Simulation summary

We ran DFT (PBE) on B2 CuZn and found that its atomic volume is 13.1 Å³/atom. Measurements on CuZn (Pm-3m) find a volume of 12.77 Å³/atom (diffraction).
When In2O3 [No. 12] is calculated with DFT (PBEsol), the atomic volume is 13.2 Å³/atom. In the lab, In2O3 (R-3c) shows a volume of 12.61 Å³/atom (diffraction).
When GeSi3C3Sn [No. 8] (+1% biaxial strain in the (100) plane) is calculated with DFT (PBE), the atomic volume is 14.3 Å³/atom.
We ran PBEsol+U on Ba2TiMnO6 [No. 225] (remark: not the ground state) and found that its atomic volume is 12.3 Å³/atom.
We ran DFT (PBEsol) on SrPbTi2O6 [No. 107] and found that its atomic volume is 12.1 Å³/atom.
When wurtzite CdSe [No. 186] is calculated with r2SCAN meta-GGA, the atomic volume is 29.0 Å³/atom. As measured, it has a volume of 28.05 Å³/atom (diffraction).
When Sc2BiFeO6 [Cm] (+2% biaxial strain in the (001) plane) is calculated with PET-OMat-S (machine-learned potential), the atomic volume is 18.4 Å³/atom.
We ran PET-MAD-S 1.6 (machine-learned potential) on Si2GeSn [Pm] and found that its atomic volume is 24.2 Å³/atom.